DFT results

crystal  space group  system  functional  mean atomic volume [Å³/atom]  experiment
TaRu  P4/mmm  at 12 GPa  WC  15  TaRu (P4/mmm) at ambient pressure: volume = 15.96 Å³/atom (diffraction)
BaIrGa₂  Cmmm, orthorhombic  -  DFT-r2SCAN  23  -
YZnSn  P6₃/mmc, hexagonal  -0.5% isotropic strain within the (0001) plane  DFT-HSE06  22  -
LaAlB₂O₆  R3̄, rhombohedral  -  MACE-MPA-0 (machine-learned potential)  11  -
Zn2SSe  Cm  -  DFT-r2SCAN  21  -
ZnIn₂CdF₆  P4/mmm, tetragonal  pressure: 3 GPa  PET-OMAD-S (machine-learned potential)  15  -
CaCu₂O₃  Pmmn, orthorhombic  -  PET-OMat-S (machine-learned potential)  13  -
ZnGaAlS₄  I4̄, tetragonal  +1.2% isotropic strain within the (001) plane  DFT-r2SCAN  21  -
C₆H₈N₁₀O₁₀  P1̄, triclinic  +1% isotropic strain within the (001) plane  PET-OMAD-S+D3(BJ) (machine-learned potential)  10  unstrained C6H8N10O10 (P-1): volume = 10.11 Å³/atom (173 K, diffraction)
CoIr₃  Pm3̄m, cubic  -  MS2  13  -
Mg₃Cd₄Se₇  R3m, rhombohedral  -  DFT-PBEsol  27  -
Ti4MoCo  Cmmm  -  MACE-MPA-0 (machine-learned potential)  15  -
Zr₂PdSi₂  Immm, orthorhombic  -  SevenNet-0 (machine-learned potential)  17  -
KMnSb  P4/nmm, tetragonal  -  PET-OMat-S (machine-learned potential)  31  volume = 29.00 Å³/atom (diffraction)
RbTlAg₂Te₂  Pmma, orthorhombic  ordered, space group P2/m, 50% unlike pairs  PET-OMAD-S (machine-learned potential)  31  -
TiZnMg₂  P4/mmm, tetragonal  -  DFT-r2SCAN  18  -